DFT results

When orthorhombic Al5WTi2 (space group Pmmm, No. 47) is calculated with DFT-PBEsol, the volume per atom is 15.4 Å^3/atom. When tetragonal InZnScLu (space group I4/mmm, No. 139) (-3% biaxial strain in the (110) plane) is calculated with PET-MAD-S 1.6 (machine-learned potential), the volume per atom is 21.1 Å^3/atom. When cubic AlAuHf (space group F-43m, No. 216) is calculated with DFT-r2SCAN, the m_e* is 0.38 m_0. When monoclinic HgHf2I2Br2 (space group C2/m, No. 12) is calculated with DFT-HSE06 (remark: doubtful: it relaxed to a cell whose proportions differ from the given one's by over 8%), the m_e* is 0.58 m_0. When monoclinic AlCa2GeP (space group P21/m, No. 11) is calculated with DFT-HSE06, the computed bandgap is 0.44 eV. When Sn2Se3S (space group Fmm2) is calculated with vdW-DF-C09, the ΔH_f is -0.33 eV atom⁻¹. We ran optB88-vdW on cubic IrNbTaV (space group F-43m, No. 216) (on the lattice of TiTaNbIr) and found that its frequency of the lowest Γ-point optical mode (negative values denote imaginary frequencies) is 129.7 cm^-1. When hexagonal Al5Rh3 (space group P-6m2, No. 187) is calculated with BEEF-vdW, the volume per atom is 15.0 Å^3/atom. When HfPdZn2 (space group P4/mmm) is calculated with DFT-r2SCAN, the volume per atom is 16.2 Å^3/atom. We ran HSE06+D3 on trigonal Ga3Hg3Te2SeI3 (space group P31m, No. 157) and found that its computed lowest direct bandgap is 1.537 eV. When monoclinic PtSeSO8 (space group Cm, No. 8) (+1.6% biaxial strain in the (010) plane) is calculated with r2SCAN+D3(BJ) (remark: doubtful), the lattice parameter b is 6.537 angstrom. When Pd3AgCu2 (space group P-3m1) is calculated with PET-OMat-S (machine-learned potential), the frequency of the lowest Γ-point optical mode (negative values denote imaginary frequencies) is 48.06 cm^-1. When rhombohedral Ta2VN3 (space group R32, No. 155) is calculated with DFT-HSE06 (remark: without LO-TO splitting), the top zone-centre optical mode is 655 cm^-1. When orthorhombic MoSrO4 (space group Cmcm, No. 63) is calculated with PET-OMat-S (machine-learned potential), the volume per atom is 17.3 Å^3/atom. Measurements on MoSrO4 (I41/a) find a volume of 14.71 Å³/atom (diffraction). We ran DFT-r2SCAN on orthorhombic Ag2SiSe3 (space group Cmc21, No. 36) and found that its m_e* is 0.15 m_0. When tetragonal Fe2LaSiP (space group I4mm, No. 107) is calculated with DFT-r2SCAN, the ΔH_f is -0.66 eV atom⁻¹.